Ba2PdO3 (barium palladium oxide) in #71 | CHGNet 0.3.0 (machine-learned potential) | volume 18.2 Å³/atom; vs measured: volume = 17.39 Å³/atom (diffraction)
LuPd2Sb (lutetium palladium antimonide) in #225 | DFT (LDA) | volume 17.8 Å³/atom
rocksalt LiCl | optB88-vdW | volume 16.6 Å³/atom; vs measured: volume = 17.00 Å³/atom (diffraction)
Nb2CGa MAX phase | DFT (r2SCAN) | volume 14.5 Å³/atom
ordered Sc0.5In0.5N in #160, +0.8% isotropic strain within the (0001) plane | DFT (LDA) | volume 14.6 Å³/atom
Al2TaRu3 in P4/mmm | DFT-PBEsol | volume 14.0 Å³/atom
alpha-quartz SiO2 | BKS (force field) | volume 12.7 Å³/atom; vs measured: volume = 12.58 Å³/atom (diffraction)
Li-Ag compound LiAg in #123, superlattice period 3 + 3 | DFT-PBEsol | volume 16.7 Å³/atom; vs measured: LiAg (Pm-3m): volume = 15.90 Å³/atom (diffraction)
Ru-Rh-Ni compound Ru2RhNi in #156 | DFT-PBE | volume 13.3 Å³/atom
zincblende CdTe in #216, at 1 gigapascals | r²SCAN+rVV10 | volume 34.0 Å³/atom; vs measured: CdTe (F-43m) at ambient pressure: volume = 34.01 Å³/atom (diffraction)
AlB2-type MgB2 in #191 | DFT (LDA) | volume 9.2 Å³/atom; vs measured: volume = 9.68 Å³/atom (diffraction)
Al3NAs2 in #119 | PET-OMAD-S (machine-learned potential) | volume 17.7 Å³/atom
B2NP in #26 | DFT-PBEsol | volume 8.6 Å³/atom
wurtzite CdSe in P63mc | DFT-PBEsol | volume 28.2 Å³/atom; vs measured: volume = 28.05 Å³/atom (diffraction)
ZnSiN2 in P3m1, at 3 GPa | DFT-PBEsol | volume 10.3 Å³/atom
CdZn in Fd-3m | DFT-PBE | volume 18.9 Å³/atom
CaCu5-type Cu5Y | AM05 | volume 14.3 Å³/atom; vs measured: volume = 14.76 Å³/atom (diffraction)
KTaO3 in Pm-3m, -2% biaxial strain in the (001) plane | LAK | volume 12.5 Å³/atom; vs measured: unstrained KTaO3 (Pm-3m): volume = 12.69 Å³/atom (298 K, diffraction)
Ta in Im-3m | DFT (r2SCAN) | volume 18.0 Å³/atom; vs measured: volume = 18.01 Å³/atom (diffraction)
orthorhombic SiS2, -1.2% isotropic strain within the (100) plane | DFT (LDA) | volume 22.2 Å³/atom; vs measured: unstrained SiS2 (Ibam): volume = 24.96 Å³/atom (diffraction)
Ge2Si in I41/amd, +2% biaxial strain in the (001) plane | GFN1-xTB (tight binding) | volume 24.0 Å³/atom
2H-LiNbS2 in P63/mmc, at 12 GPa | DFT-PBEsol | volume 13.8 Å³/atom; vs measured: LiNbS2 (P63/mmc) at ambient pressure: volume = 15.49 Å³/atom (diffraction)
NiCoSi2 (nickel cobalt silicide) in #123 | vdW-DF | volume 11.7 Å³/atom
beta-AgI in #186 | DFT (r2SCAN) | volume 35.5 Å³/atom; vs measured: volume = 34.03 Å³/atom (diffraction)